crystal	symmetry	case	functional	remark	result	observed
ordered WTiSi1.5Ge0.5	Pmm2	-	BLYP	-	volume 15.9 Å³/atom	-
MgO	R-3m	-	SevenNet-l3i5 (machine-learned potential)	-	energy of formation -2.65 eV/atom	MgO (rock salt, Fm-3m): formation enthalpy = -143.9 kcal/mol, or -3.12 eV/atom
Ni2Co3Si10	C2/m	-1% [001] uniaxial strain	DFT-PBEsol	-	density of states within about 0.4 eV of the Fermi level 0.210 states/eV per atom; energy relative to the unstrained cell 1.195 meV/atom; uniaxial stress, positive in tension -2.985 GPa	-
SiSn	R3m	-	DFT-r2SCAN	-	density of states within about 0.2 eV of the Fermi level 0.089 states/eV per atom	-
AuNiMn2Sb2	R3m	pressurized to 4 GPa	DFT-PBEsol	-	net moment 1.47 μB/atom	-
Ag3Pt	P2/m	-	DFT-PBE	-	density 12.51 g/cm³; mean distance to the nearest neighbour 2.810 Å; lattice constant a 2.816 Å; lattice constant b 4.789 Å; lattice constant c 5.121 Å; β of the conventional cell 94.21 °	-
MnMgTe2	R3m	-	DFT-PBE	not the ground state	volume 33.2 Å³/atom	-
ordered Hf0.5Ti0.5O2	P21	uniaxial ε_[100] = +1%, ε_⊥ = 0	DFT-PBE	doubtful	mean electron mass 4.18 m_e	-
PdCoFe2	P4/mmm	-	DFT-PBE	-	net moment 1.90 μB/atom	-
ordered Ga0.75Al0.25As	Amm2	-	DFT-r2SCAN	without LO-TO splitting	top optical phonon 368 cm-1	-
ZrSiO4	F-43m	-	rigid-ion Morse (force field)	-	volume 24.4 Å³/atom	ZrSiO4 (I41/amd): volume = 10.86 Å³/atom (diffraction)
AlIn2As2P	P3m1	pressurized to 3 GPa	DFT-HSE06	-	computed smallest direct gap 1.514 eV	-